Calculated properties

At the mBEEF level, SrRhNiBi2 (P4/nmm) (remark: doubtful: it includes the strain energy of another functional's geometry) shows a formation energy of -0.46 eV/atom.
At the TASK level, AlGaN4Sc2 (Pm) (1 + 1 superlattice) shows a conduction-band effective mass of 0.39 m₀.
According to DFT-HSE06, S2Y (Immm) has a theoretical energy band gap of 2.17 eV.
According to DFT-PBEsol, FeMn2Mo2 (P4/m) (1 + 1 superlattice) has a formation energy of 0.11 eV/atom.
At the MACE-MPA-0 (machine-learned potential) level, hcp Y shows a mean atomic volume of 32.4 Å3/atom. As measured, it has a volume of 33.18 Å³/atom (diffraction).
According to r2SCAN+D3(BJ), CsGaKPb2Tl (Pm) (2 + 2 superlattice) (remark: doubtful: it includes the strain energy of another functional's geometry) has a formation energy of -0.20 eV/atom.
According to WC, Y3PdZn2 (P4/mmm) has a N(E) within ~0.4 eV of EF of 0.703 states/eV per atom.
At the BEEF-vdW level, Ga2Y (Fd-3m) shows a mean atomic volume of 19.9 Å3/atom. When Ga2Y (P6/mmm) is measured, the volume is 21.05 Å³/atom (diffraction).
According to DFT-r2SCAN, AlGa2Ir2La2 (Cm) has a N(E) within ~0.4 eV of EF of 0.555 states/eV per atom.
At the DFT (LDA) level, IrNbSi (F-43m) shows a mean atomic volume of 16.7 Å3/atom. Experiment gives IrNbSi (Pnma) a volume of 14.76 Å³/atom (diffraction).
At the DFT-r2SCAN level, Nb2Co (I4/mcm) shows a theoretical energy band gap of 0.00 eV.
At the SevenNet-0 (machine-learned potential) level, B3C2ErGd (Amm2) (1 + 1 superlattice) shows a highest Γ-point phonon frequency of the simulation cell of 1514 cm^-1.
According to r2SCAN+rVV10, Fe3WZr2 (R-3m) has a magnetic moment per atom of 0.88 μB per atom.
According to rev-vdW-DF2, ordered GaTe0.5S0.5 (P63mc) has a formation energy of -0.46 eV/atom.
According to DFT-PBEsol, TaNb2In (P2/m) (1 + 1 superlattice) has a mean atomic volume of 19.0 Å3/atom.
According to DFT-PBEsol, Ru3Ta4W (P4/mmm) has a B0 of 271 GPa.